Simulation summary

crystal & space group & observed & functional & average volume per atom [A^3/atom] \\
\hline
Ga11P9Se2S & I212121 & - & hybrid DFT (HSE06) & 21.3 \\
Na2PdSn3 & P4/mmm & - & r²SCAN+rVV10 & 23.0 \\
RhBe$_{6}$ & P-6m2 & - & DFT (r2SCAN) & 8.7 \\
Rb$_{2}$AgBiF$_{6}$ & Fm-3m & - & r²SCAN+rVV10 & 19.4 \\
scheelite-type ThGeO$_{4}$ & - & ThGeO4 (I41/amd): volume 14.24 Å³/atom (diffraction) & DFT (r2SCAN) & 12.8 \\
KCaP & Pnma & - & r²SCAN+rVV10 & 28.0 \\
NaLiUO$_{4}$ & Pnma & - & DFT (r2SCAN) & 12.8 \\
Te$_{2}$SO$_{7}$ & Pmn2$_{1}$ & volume 14.33 Å³/atom (diffraction) & r²SCAN+rVV10 & 14.2 \\